Simulation summary

We ran r²SCAN+U on trigonal Fe1 Mo5 O36 Y18 [P-3, no. 147] and found that its density is 5.31 g/cm³ and its energy above competing phases is 9 meV/atom.
When the (010) surface of MoFe17NiAs10 [P2] (slab: large) is calculated with r2SCAN meta-GGA, the adsorption energy of H by r2SCAN is -0.47 eV, the adsorption energy of S by r2SCAN is -0.82 eV and the adsorption energy of H less that of S by r2SCAN is 0.35 eV.
When rhombohedral Mg1 S1 [R3m, no. 160] is calculated with HSE06+D3, the calculated band gap is 4.72 eV.
When tetragonal Sb1 Sc1 Sr1 [P4/nmm, no. 129] is calculated with r²SCAN+rVV10, the energy of formation is -0.96 eV/atom.
We ran r2SCAN meta-GGA on tetragonal Ni11 Si12 Ta49 [P422, no. 89] and found that its energy of formation is -0.45 eV/atom.
We ran DFT (PBEsol) on orthorhombic N3 Ta1 Zr1 [Cmcm, no. 63] and found that its bulk modulus is 279 GPa.
When cubic Ni7 Si1 [Fm-3m, no. 225] is calculated with r2SCAN meta-GGA, the shear modulus is 104 GPa and the Young's modulus is 271 GPa.
We ran r²SCAN+U on MgFe5V6O24 [P1] and found that its shear modulus is 39 GPa and its Young's modulus is 102 GPa.
When triclinic S4 Sb3 Ta2 [P-1, no. 2] is calculated with r²SCAN+D4, the bulk modulus is 39 GPa.
When orthorhombic O3 W1 [Amm2, no. 38] is calculated with HSE06 hybrid DFT, the calculated band gap is 2.80 eV. When O3 W1 (P21/c) is measured, the band gap is 2.8 eV (approximate).
When monoclinic Ag1 Al2 Cu1 O4 [C2/c, no. 15] is calculated with r²SCAN+rVV10, the calculated least direct gap is 1.94 eV.
We ran DFT (PBEsol) on the (1 0 1) surface plane of tetragonal Ge1 Re1 Sb1 [P4/nmm, no. 129] and found that its surface energy is 0.75 J/m2.
When orthorhombic Al3 Cs1 Ir4 Pt4 Sc7 Te2 [Pmmm, no. 47] is calculated with r2SCAN meta-GGA, the shear modulus is 40 GPa and the Young's modulus is 100 GPa.
When In4Se5S [I-4m2] is calculated with r2SCAN meta-GGA, the volume is 27.4 Å³/atom.
When trigonal Be2 C2 Ti1 [P-3m1, no. 164] is calculated with r2SCAN meta-GGA, the volume is 8.1 Å³/atom.
We ran r2SCAN meta-GGA on monoclinic Ac2 N1 Sb1 [P2₁/m, no. 11] and found that its shear modulus is 25 GPa and its Young's modulus is 65 GPa.
When orthorhombic Hf1 Lu1 O6 Ta1 [P2₁2₁2₁, no. 19] is calculated with HSE06, of the electrons alone, at long wavelengths, the refractive index is 2.056 and the birefringence is 0.030.
We ran HSE06 hybrid DFT on rhombohedral Ac1 Rb1 Te2 [R-3m, no. 166] and found that its net moment is 0.00 μB/atom.
When the (0 1 0) surface plane of triclinic F1 Mg16 N23 Sb8 [P1, no. 1] is calculated with r2SCAN meta-GGA, the surface energy is 1.29 J/m2.
We ran r2SCAN meta-GGA on triclinic Be2 S24 Zn23 [P1, no. 1] and found that its energy of formation is -0.94 eV/atom.
We ran r2SCAN meta-GGA on rhombohedral B4 Mg2 Ti1 [R-3m, no. 166] and found that its energy of formation is -0.52 eV/atom.
We ran r²SCAN+rVV10 on antifluorite Li₂Te [Fm-3m, no. 225] and found that its volume is 22.7 Å³/atom. Measurements on it find a volume of 22.93 Å³/atom (diffraction).
We ran r2SCAN meta-GGA on orthorhombic Ga1 S1 [Pnnm, no. 58] and found that its bulk modulus is 38 GPa. Measurements on Ga1 S1 (P63/mmc) find a bulk modulus of 37 GPa.
We ran HSE06 hybrid DFT on LiBaP [P63/mmc] and found that its calculated least direct gap is 1.68 eV and its calculated band gap with spin-orbit coupling is 1.64 eV.